Simulation summary

lithium aluminate (LiAlO$_{2}$) in R$\bar{3}$m, no. 166 was studied in DFT (PBE), where its mean atomic volume equals 10.0 A^3/atom. When LiAlO2 (P41212) is measured, the volume is 10.52 Å³/atom (diffraction).

Within RPBE, B3 zirconium carbide is found to have a mean atomic volume of 16.8 A^3/atom. In the lab, ZrC (Fm-3m) shows a volume of 12.98 Å³/atom (298 K, diffraction).

Within DFT (PBE), gallium nitride (GaN) in P6$_{3}$/mmc, no. 194 is found to have a mean atomic volume of 10.0 A^3/atom. In the lab, GaN (P63mc) shows a volume of 11.52 Å³/atom (diffraction).

InAlO3 in R32 (-0.8% biaxial strain in the (11-20) plane) was studied in DFT (PBEsol), where its mean atomic volume equals 10.5 A^3/atom.

Within PBE+rVV10L, Mn$_{3}$RhN in Pm$\bar{3}$m, no. 221 (under 6 GPa pressure) is found to have a mean atomic volume of 10.3 A^3/atom.

Within SevenNet-0 (machine-learned potential), Mg$_{4}$GeSiO$_{8}$ in P3m1, no. 156 is found to have a mean atomic volume of 11.1 A^3/atom.

InB6P2Sb5 in R3m was studied in DFT (PBEsol), where its mean atomic volume equals 18.0 A^3/atom.

Within DFT (PBEsol), HfSn in Pnma is found to have a mean atomic volume of 21.8 A^3/atom. As measured, HfSn (P213) has a volume of 21.88 Å³/atom (diffraction).

InSbSTe2 in Pm was studied in MACE-MPA-0 (machine-learned potential), where its mean atomic volume equals 31.5 A^3/atom.

FeNiO$_{2}$ in P3m1, no. 156 (biaxially strained by -1.2% in the (0001) plane) was studied in SevenNet-0 (machine-learned potential), where its mean atomic volume equals 10.0 A^3/atom.

L12 Pt$_{3}$In (biaxially strained by +1.6% in the (111) plane) was studied in DFT (PBEsol), where its mean atomic volume equals 16.2 A^3/atom. Measurements on unstrained Pt3In (Pm-3m) find a volume of 15.86 Å³/atom (diffraction).

Within MEAM (force field), Co$_{3}$Cu$_{4}$ in R$\bar{3}$m, no. 166 (biaxially strained by +3% in the (0001) plane) is found to have a mean atomic volume of 12.0 A^3/atom.

orthorhombic gadolinium scandate (biaxially strained by -1% in the (001) plane) was studied in DFT (PBE), where its mean atomic volume equals 12.6 A^3/atom. In experiments on unstrained GdScO3 (Pnma), the volume is 12.47 Å³/atom (diffraction).

Within PET-MAD-S 1.6+D3(BJ) (machine-learned potential), K$_{2}$TaNbO$_{6}$ in Fm$\bar{3}$m, no. 225 (under 2.5 GPa pressure) is found to have a mean atomic volume of 12.5 A^3/atom.

Mg$_{3}$Zn$_{2}$O$_{5}$ in R$\bar{3}$m, no. 166 was studied in SevenNet-l3i5+D3(BJ) (machine-learned potential), where its mean atomic volume equals 9.6 A^3/atom.

Mg$_{3}$SSe$_{2}$ in P3m1, no. 156 (ε_[11$\bar{2}$0] = -1.5%, uniaxial) was studied in DFT (PBE), where its mean atomic volume equals 25.4 A^3/atom.

Within CHGNet 0.3.0 (machine-learned potential), nickel(II) sulfide (NiS) in Fm$\bar{3}$m, no. 225 (biaxially strained by +0.5% in the (001) plane) is found to have a mean atomic volume of 13.2 A^3/atom. In experiments on unstrained NiS (R3m), the volume is 14.02 Å³/atom (diffraction).

Within DFT (PBE), TiMoSi$_{4}$ in F222, no. 22 (ε_[001] = +3%, uniaxial) is found to have a mean atomic volume of 14.0 A^3/atom.

Within DFT (PBE), Mn$_{3}$Ni$_{3}$GeP$_{2}$ in P$\bar{6}$, no. 174 is found to have a mean atomic volume of 12.0 A^3/atom.

MgZnO$_{2}$ in I4$_{1}$/amd, no. 141 (ε_[100] = -0.5%, uniaxial) was studied in DFT (PBEsol), where its mean atomic volume equals 9.5 A^3/atom.

CoNiSi4 in R-3m was studied in MACE-MPA-0 (machine-learned potential), where its mean atomic volume equals 13.1 A^3/atom.

LaPd in Cmcm, no. 63 was studied in DFT (PBE), where its mean atomic volume equals 26.0 A^3/atom.

Within DFT-LDA, Os in P63/mmc is found to have a mean atomic volume of 13.7 A^3/atom. In the lab, it shows a volume of 13.99 Å³/atom (diffraction).

CuPt-ordered GaAlAs$_{2}$ was studied in PBE+D3(BJ), where its mean atomic volume equals 22.9 A^3/atom.

YSc$_{2}$N$_{3}$ in I4/mmm, no. 139 was studied in DFT (PBE), where its mean atomic volume equals 12.7 A^3/atom.

Within DFT (PBE), Ni$_{6}$SiTe$_{2}$ in I4mm, no. 107 is found to have a mean atomic volume of 14.7 A^3/atom.

Mo5Ge3 in I4/mcm was studied in DFT-LDA, where its mean atomic volume equals 14.5 A^3/atom.

B2 MgAg was studied in DFT (r2SCAN), where its mean atomic volume equals 18.0 A^3/atom. Measurements on it find a volume of 18.00 Å³/atom (diffraction).

Within PBEsol+U, ZrTi3O8 in C222 (+0.5% uniaxial strain along [010]) is found to have a mean atomic volume of 12.2 A^3/atom.

InAlAsSb in Pmm2, no. 25 was studied in PBE+D4, where its mean atomic volume equals 28.7 A^3/atom.

Within DFT (PBEsol), Cs$_{4}$CaPb$_{3}$Br$_{12}$ in Im$\bar{3}$m, no. 229 is found to have a mean atomic volume of 39.5 A^3/atom.

Within rVV10, Pt$_{2}$Si$_{3}$C$_{3}$Sn$_{2}$ in P3m1, no. 156 (biaxially strained by -2.4% in the (11$\bar{2}$0) plane) is found to have a mean atomic volume of 15.1 A^3/atom.